| compound | space group | case | method | remark | result | lab value |
|---|---|---|---|---|---|---|
| rhombohedral Co2LaGe | #166 | - | r2SCAN meta-GGA | - | volume per atom 18 Å³ per atom | - |
| rhombohedral Zr2Hf2CN3 | #160 | - | optB88-vdW | - | density of electronic states g(E) within roughly 0.4 eV on either side of the Fermi level 0.285 states/eV per atom | - |
| hexagonal InNbLaC | #186 | Al_{In} defect, 12.5% Al-doped | r2SCAN meta-GGA | - | density of electronic states g(E) within roughly 0.4 eV on either side of the Fermi level 0.577 states/eV per atom | - |
| GaAlN2 | P3m1 | (11-20) surface, 7.9 Å film | vdW-DF | - | VBM depth below vacuum 5.7 eV | - |
| CaZrAl2Pb2 | I4mm | (100) surface, 8.5 Å film | DFT (PBEsol) | doubtful | density of electronic states g(E) within roughly 0.2 eV on either side of the Fermi level 0.683 states/eV per atom | - |
| Ag2CuSn | P21/m | (010) surface, 6.8 Å film | DFT-LDA | - | E_vac − E_F 4.8 eV | - |
| trigonal Ti2TaSi3C6 | #156 | - | PET-OMAD-S (machine-learned potential) | - | formation energy from the elements -0.1 eV/atom | - |
| rhombohedral SnCdP2 | #160 | (11-20) face, thickness t = 8.5 Å | DFT (PBE) | - | calculated lowest direct band-gap energy E_dir 0.555 eV | bulk SnCdP2 (chalcopyrite, I-42d): band gap 1.17 eV (298 K, direct) |
| monoclinic HfGeO4 | #15 | - | HSE06@PBE | - | calculated maximum bandgap in the neighbourhood of the Fermi energy 6.257 eV; calculated energy gap between occupied and unoccupied states 6.257 eV | - |
| monoclinic ZnMg5O6 | #12 | - | rigid-ion Morse (force field) | - | volume per atom 9 Å³ per atom | - |
| rhombohedral CoPtO2 | #166 | Cu_{Co} defect, 14.3% Cu-doped | DFT (PBEsol) | doubtful | net magnetic moment of the simulation cell (spin only) 1.65 μ_B | - |
| orthorhombic Mg6SiSnGe | #44 | - | DFT (PBEsol) | - | compression modulus 51 GPa | - |
| tetragonal AuAg | #123 | - | PET-OMAD-S (machine-learned potential) | - | formation energy from the elements -0.1 eV/atom | Ag0.5Au0.5 (alloy, Fm-3m): formation enthalpy -0.95 kcal/mol (solid solution) |
| β-GaN | - | (110) face, thickness t = 9.6 Å | DFT (PBEsol) | - | ⟨d_NN⟩ 1.905 Å; film thickness t from the outermost nuclear positions 8.029 Å; shortest nearest-neighbor distance 1.845 Å | - |
| tetragonal AlGaBiInSb4 | #82 | - | DFT (PBEsol) | - | formation energy from the elements 0.1 eV/atom | - |
| tetragonal Au2Mn | #139 | Ga_{Au} defect, 1/18 substitution | DFT (PBE) | doubtful | net magnetic moment of the simulation cell (spin only) 37.06 μ_B | - |
| CdI2-type HfS2 | - | two-dimensional structure, thickness of 4 layers | DFT (PBE) | - | VBM depth below vacuum 6.5 eV | - |
| PbGeSi4 | P3m1 | (11-20) surface, 8.1 Å film | r2SCAN meta-GGA | doubtful: it includes the strain energy of another functional's geometry | surface energy σ 1.0 J/m^2 | - |
| hexagonal NbS2 | #194 | - | DFT-LDA | doubtful: it includes the strain energy of another functional's geometry | formation energy from the elements -1.3 eV/atom | NbS2 (phase not stated): formation enthalpy -356 kJ/mol, or -1.23 eV/atom (298.15 K) |
| bcc Fe | - | (111) face, thickness t = 14.6 Å | DFT (PBE) | - | density of electronic states g(E) within roughly 0.2 eV on either side of the Fermi level 1.089 states/eV per atom; degree of spin polarisation around E_F 27.05 %; max. atomic spin moment m_s 2.699 μ_B | - |
| orthorhombic CoReP | #62 | (010) face, thickness t = 3.8 Å | DFT (PBE) | - | surface energy σ 2.2 J/m^2 | - |
| orthorhombic GaTiSb | #43 | - | SCAN | - | calculated band gap 0.0 eV | - |
| trigonal Hg3SeTe2 | #156 | Bi_{Se} defect, 1/4 substitution | DFT-LDA | - | a-axis length 4.507 Å; lattice constant c 11.03 Å; average of the 4 shortest interatomic distances from the doping site 2.785 Å; relative change in volume per atom 1.776 % | - |
| tetragonal ThCl4 | #141 | (110) face, thickness t = 17.9 Å | DFT (PBEsol) | - | VBM depth below vacuum 8.2 eV | - |
| ilmenite-type SnMgO3 | - | - | DFT-LDA | - | a-axis length 5.234 Å; lattice constant c 13.94 Å; ρ 5.758 g/cm3; ⟨d_NN⟩ 2.028 Å; shortest nearest-neighbor distance 2.026 Å | a = 5.234 Å (rhombohedral) |
| B4 MgSe | - | (11-20) face, thickness t = 4.2 Å | r2SCAN meta-GGA | - | ⟨d_NN⟩ 2.498 Å; film thickness t from the outermost nuclear positions 2.406 Å; shortest nearest-neighbor distance 2.498 Å | - |
| monoclinic Al5Ag | #12 | (100) face, thickness t = 21.0 Å | r2SCAN+rVV10 | doubtful: it includes the strain energy of another functional's geometry | surface energy σ 1.1 J/m^2 | - |
| half-Heusler FeNbSb | - | (110) face, thickness t = 10.4 Å | r2SCAN meta-GGA | - | calculated band gap 0.0 eV | bulk FeNbSb (F-43m): band gap 0.41 eV (room-temperature FTIR reflectance) |
| orthorhombic NbTaHfC3 | #44 | (010) face, thickness t = 4.5 Å | rev-vdW-DF2 | - | density of electronic states g(E) within roughly 0.2 eV on either side of the Fermi level 0.402 states/eV per atom | - |
| Ti | Fm-3m | - | PET-OMat-S (machine-learned potential) | - | isotropic aggregate V_P 5.337 km/s; transverse acoustic velocity v_T in polycrystalline form 2.728 km/s; Debye temperature from elastic constants 352.2 K | Ti (P63/mmc): longitudinal speed of sound 6070 m/s (298 K), transverse speed of sound 3.125 km/s (polycrystal, 295 K); Ti (phase not stated): Debye temperature 420 K (calorimetric, from low-temperature heat capacity) |
| cubic Bi2Au | #225 | (111) face, thickness t = 12.3 Å | PW91 | doubtful: it includes the strain energy of another functional's geometry | surface energy σ 0.4 J/m^2 | - |
| Pb5S4Se | R-3m | - | PET-OMat-S (machine-learned potential) | - | minimum optical phonon frequency ω_min at the Γ point (imaginary modes negative) 27.50 cm-1 | - |